CrRu3 (Pm-3m) was studied in PBEsol+DMFT, where its largest local d moment surviving at long times in the paramagnet equals 0.546 μ_B, its largest unscreened (instantaneous) d-shell local moment equals 2.164 μ_B and its quasiparticle mass renormalization equals 1.338.
Os2Sb2TeS (P-1) (-3.6% uniaxial strain along [010], other dimensions held) was studied in GGA-PBEsol (remark: doubtful), where its effective mass of electrons equals 0.50 m_e.
CuZrF6 (R-3) was studied in AM05 (remark: doubtful: the average over energy may be far from the value at the Fermi level itself, and can even change the other way), where its average DOS within approximately ±0.4 eV of the Fermi level equals 0.333 states/eV per atom.
Within WC, La2Pd2O7 (Fd-3m) (remark: doubtful: it includes the strain energy of another functional's geometry) is found to have an E_form of -1.88 eV atom⁻¹.
Within MN12-SX, Sb2AsS2 (C2/m) (+3% biaxial strain in the (100) plane) is found to have a calculated band gap of 1.02 eV.
Within HSE, Pt2SeS (P4/mmm) (remark: doubtful: it includes the strain energy of another functional's geometry) is found to have an E_form of -0.03 eV atom⁻¹.
Within r²SCAN+D3(BJ), Al6Se5S (P3m1, #156) (at 1 GPa) is found to have a calculated minimum vertical band gap of 2.726 eV.
delafossite AgInO2 (R-3m, #166) (-1% biaxial strain in the (11-20) plane) was studied in GAM, where its mean atomic volume equals 15.7 Å3/atom. Measurements on unstrained AgInO2 (R-3m) find a volume of 14.63 Å³/atom (diffraction).
Si5C2Ge3 (R3m) (+2.25% shear strain between [11-20] and [1-100]) was studied in GFN1-xTB (tight binding), where its average DOS within approximately ±0.2 eV of the Fermi level equals 0.110 states/eV per atom.
Within r²SCANh, Sr2CdSeO6 (Fm-3m, #225) is found to have a calculated band gap of 1.99 eV.
Within PET-OMat-S (machine-learned potential), Sc2IrCo (P4/mmm, #123) is found to have a G_H of 65.71 GPa, a modulus of elasticity (Hill average) of 170.1 GPa, a single-crystal elastic constant C11 of 225.6 GPa, a single-crystal elastic constant C12 of 86.69 GPa, a single-crystal elastic constant C13 of 97.62 GPa and a single-crystal elastic constant C33 of 228.0 GPa.
Within SCAN, VW3Se7Te (P3m1) (remark: doubtful: so small a gap may close between the k-points) is found to have a calculated band gap of 0.03 eV.